Simulation summary

PBE gives intermetallic Ag11CuSn4 (Pmm2, #25) a longest center-to-vertex distance in the Sn coordination polyhedron of 3.100 Å. r²SCAN predicts that LaMnPO (P4/nmm, #129) (at 4 GPa) has a net magnetic moment μ of 0.00 μB per atom. PET-OMat-S (machine-learned potential) predicts that NbBGe2 (R3m, #160) has a minimum optical phonon frequency ω_min at the Γ point (imaginary modes negative) of 61.73 cm-1. PBE0@PBE gives the magnesium cadmium zinc selenide Mg2CdZn3Se6 (P3m1, #156) (-1% biaxial strain in the (11-20) plane) a calculated smallest direct gap of 2.805 eV. SCAN gives ω-zirconium a mean atomic volume of 23.0 Å^3/atom. Measurements on Zr (Im-3m) find a volume of 23.72 Å³/atom (diffraction). PW91+SOC predicts that intermetallic PtPd (P4/mmm, #123) (on the lattice of PtAu) has a DOS within ~0.2 eV of EF of 1.920 states/eV per atom. PBEsol predicts that the iridium platinum palladium silicide Ir2PtPdSi4 (Pm, #6) has a formation energy per atom of -0.76 eV atom⁻¹. LDA gives carbon (Fd-3m, #227) (-2% biaxial strain in the (001) plane) (remark: without LO-TO splitting) a top zone-centre optical mode of 1384 cm-1. When unstrained C (diamond, Fd-3m) is measured, the highest zone-centre phonon is 1332 cm⁻¹ (single crystal, Raman). r²SCAN predicts that the cesium manganese iron fluoride CsMnFeF6 (Imma, #74) has a largest local magnetic moment (spin contribution) of 4.540 Bohr magnetons. MACE-MPA-0 (machine-learned potential) predicts that the tantalum niobium vanadium oxide TaNb2VO10 (P-4, #81) (remark: doubtful) has a VRH shear modulus G of 36.75 GPa, a polycrystalline Young's modulus (Hill) of 94.21 GPa, an elastic tensor component C11 of 182.8 GPa, an elastic tensor component C12 of 61.92 GPa, an elastic tensor component C13 of 39.68 GPa and an elastic tensor component C33 of 73.70 GPa. GLLB-SC predicts that ordered Cd0.5Zn0.5S (P3m1, #156) has a calculated smallest direct gap of 2.492 eV. SevenNet-l3i5 (machine-learned potential) predicts that the gold manganese silicide AuMnSi (F-43m, #216) has a minimum optical phonon frequency ω_min at the Γ point (imaginary modes negative) of 85.45 cm-1. r²SCAN gives strontium nickel molybdate (I4/m, #87) (+1% uniaxial strain along [100]) (remark: doubtful) a hole eff. mass (directional harmonic avg.) of 0.683 m₀. LDA gives intermetallic NiZnInBi (P3m1, #156) (+1.5% biaxial strain in the (0001) plane) (remark: doubtful) a strain energy of 4.029 meV per atom. rev-vdW-DF2 gives strontium bromide (P42/mnm, #136) a calculated band gap of 4.26 eV. PBEsol predicts that Al5P3As2 (I-4m2) has a calculated band gap of 1.34 eV. HSE06@PBE predicts that α-MoCl3 (C2/m) (-3.6% biaxial strain in the (001) plane) has a net magnetic moment μ of 0.00 μB per atom. CHGNet 0.3.0 (machine-learned potential) predicts that the tantalum titanium nitride TaTiN2 (P4/mmm, #123) (remark: without LO-TO splitting) has a top zone-centre optical mode of 318 cm-1. LAK gives Ni2SeO (P4/mmm, #123) (at 5 GPa) (remark: doubtful) a net magnetic moment μ of 0.88 μB per atom. PET-OMat-S (machine-learned potential) predicts that intermetallic WCo2 (I4/mmm, #139) has a formation energy per atom of 0.13 eV atom⁻¹. revPBE predicts that Pb2SSe (P4/mmm) (+3% uniaxial strain along [001]) has a calculated smallest direct gap of 0.258 eV. When unstrained PbS0.5Se0.5 (alloy, Fm-3m) is measured, the band gap is 0.33 eV (300 K). HSE06@PBE predicts that the yttrium niobium oxide Y3NbO7 (Cmmm, #65) has a calculated smallest direct gap of 4.780 eV. rSCAN predicts that a nanosheet of Pt3SeS5 (+1.5% biaxial strain in its plane) (remark: doubtful) has an IP of 6.69 eV. AM05 predicts that the lead calcium fluoride PbCa2F6 (P-3m1, #164) has a calculated band gap of 4.80 eV.